First-principles data

r2SCAN+SOC gives NaRh3B (P6/mmm) (on the lattice of NaPt3B) a density of states within about 0.2 eV of the Fermi level of 1.002 states/eV per atom.

SCAN gives In2GaTe3 (P-3m1) (+2% biaxial strain in the (0001) plane) a density of states within about 0.2 eV of the Fermi level of 0.380 states/eV per atom.

HSEsol predicts that HIrS2 (R3m, rhombohedral) has a calculated band gap of 2.44 eV.

HSE06 predicts that ZnTa2C (R3m, rhombohedral) has a volume of 14.3 Å³/atom.

HSE06 predicts that ordered Sc0.5In0.5N (R3m, rhombohedral) has a calculated smallest direct gap of 2.296 eV.

PET-MAD-S 1.6 (machine-learned potential) gives Cs2LiInF6 (P-3m1) a shear modulus (Hill average) of 10.82 GPa, a Young's modulus (Hill average) of 28.47 GPa, an elastic constant C11 of 42.89 GPa, an elastic constant C12 of 18.02 GPa, an elastic constant C13 of 10.20 GPa and an elastic constant C33 of 72.01 GPa.

PBEsol gives Cd2AgBO4 (I-42m, tetragonal) an elastic constant C33 of 146.3 GPa, an elastic constant C44 of 33.06 GPa, a Poisson's ratio (Hill average) of 0.416, a longitudinal speed of sound in a polycrystal of 4.950 km/s, a transverse speed of sound in a polycrystal of 1.877 km/s and an elastic Debye temperature of 274.5 K.

rSCAN predicts that Al3PAs2 (Imm2, orthorhombic) (remark: doubtful) has a mean electron mass of 0.32 m_e.

r²SCAN gives ordered SrMgSi0.75Ge0.25 (Pm, monoclinic) an energy of formation of -0.51 eV/atom.

vdW-DF3-opt1 predicts that α-SnS (at 1.5 GPa) has a volume of 23.3 Å³/atom. As measured, SnS (Pnma) at ambient pressure has a volume of 24.54 Å³/atom (diffraction).

PBEsol predicts that In3N2P (P3m1, trigonal) (+3% uniaxial strain along [11-20], other dimensions held) (remark: without LO-TO splitting) has a top optical phonon of 519 cm-1.

HSE06 predicts that BiNb3 (Pm-3n, cubic) has an energy of formation of -0.13 eV/atom.

MACE-MPA-0 (machine-learned potential) predicts that Ga3PdIr2 (P4/mmm, tetragonal) (+1.5% shear strain between [100] and [001]) (remark: without LO-TO splitting) has a top optical phonon of 208 cm-1.

PBEsol gives NiFe3Ta2 (R-3m, rhombohedral) a volume of 12.5 Å³/atom.

BEEF-vdW gives Co2YGe2 (I4/mmm, tetragonal) (+3% biaxial strain in the (001) plane, other dimensions held) (remark: without LO-TO splitting) a top optical phonon of 261 cm-1.

PET-OMAD-S (machine-learned potential) predicts that PbSn3Mo4O16 (R3, rhombohedral) has a transverse speed of sound in a polycrystal of 1.750 km/s and an elastic Debye temperature of 227.2 K.